InPbBi intermetallic (Pnma, No. 62) by r²SCAN+rVV10 → magnetization M 0.00 μB per atom
VFe intermetallic (Fd-3m, No. 227) by r²SCAN → magnetization M 0.16 μB per atom [experiment: VFe (Pm-3m): net moment = 0.41 μB/atom (roughly)]
Th5CoSb3 (thorium cobalt antimonide) (P63/mcm, No. 193) by r²SCAN+rVV10 (remark: the magnetic order is undecided) → magnetization M 0.00 μB per atom
Sr2Pd4As3 (strontium palladium arsenide) (I-4m2, No. 119) by r²SCAN → magnetization M 0.00 μB per atom